First-principles data

| formula | space group | case | measured | method | remark | result |
|---|---|---|---|---|---|---|
| KTlO2 (potassium thallium oxide) | P-3m1 | - | - | GGA-PBEsol | - | heat of formation -1.1 eV per atom |
| ZrSe2 (zirconium selenide) | R-3m | at a pressure of 3 GPa | ZrSe2 (P-3m1) at ambient pressure: band gap = 1.2 eV | GGA-PBEsol | - | calculated band gap Eg 0.0 eV |
| WMoPt4 | P4/mmm | +1.6% uniaxial strain along [001] | - | DFT-LDA | - | D(E) averaged from about 0.2 eV below to about 0.2 eV above EF 0.662 states/eV per atom; applied uniaxial stress (σ > 0 for tension) 5.335 GPa |
| InPO4 | I-4 | - | - | GGA-PBEsol | doubtful | directionally averaged hole effective mass (harmonic mean) 4.335 m_e |
| NaSrLaBr6 | P3 | - | - | r²SCAN | without LO-TO splitting | maximum zone-center phonon frequency (no LO-TO splitting) 146 1/cm |
| NbO2 (niobium oxide) | C2/m | - | NbO2 (I41/a): volume = 11.71 Å³/atom (diffraction) | PET-OMAD-S (machine-learned potential) | - | atomic volume 13 Å³ per atom |
| Nb-Mo-Ru compound Nb3Mo2Ru | P4/mmm | - | - | HISS | - | atomic volume 16 Å³ per atom |
| Y3SbTe2 | Immm | - | - | GGA-PBEsol | - | D(E) averaged from about 0.2 eV below to about 0.2 eV above EF 0.471 states/eV per atom; shear modulus (VRH average) 33.10 GPa; aggregate Young's modulus Y (VRH) 85.29 GPa; Voigt-Reuss-Hill Poisson ratio ν_VRH 0.288; longitudinal wave velocity of the polycrystalline aggregate 4.205 km/s; vt (polycrystal) 2.293 km/s |